DFT results

According to PBE0@PBE, hafnium germanate (HfGeO4) (space group Pc) has a theoretical E_g (direct) of 6.291 eV.

According to PBE0@PBE, K2TaNbO6 (space group Amm2) has a theoretical E_g (direct) of 4.817 eV.

At the PBE0@PBE level, Sn2Ge3SiN8 (space group C2) (+3.6% biaxial strain parallel to (001)) shows a theoretical E_g (direct) of 2.604 eV.

According to GW (G₀W₀@PBEsol), cubic perovskite lanthanum aluminum oxide (+1% biaxial strain parallel to (111)) has a theoretical E_g (direct) of 4.928 eV. Experiment gives unstrained LaAlO3 (R-3c) a band gap of 5.6 eV (single crystal, optical measurement).

At the PBE0@PBE level, Cs2Pb2ClBr5 (space group Fmm2) shows a theoretical E_g (direct) of 3.029 eV.

At the HSE06@PBE level, PtPdSe3S (space group P21) shows a theoretical E_g (direct) of 1.477 eV.

At the LDA level, LiNbO3-type zinc metagermanate ((10-10)-plane biaxial strain: +2%, cell clamped out of plane) shows a theoretical E_g (direct) of 1.415 eV.

At the HSE06@PBE level, WMoSe2Te2 (space group P-6m2) (+1% biaxial strain in the (0001) plane, other dimensions held) (remark: doubtful: the step to a band edge, which was taken from another method's bands, may not hold here) shows a theoretical E_g (direct) of 0.863 eV.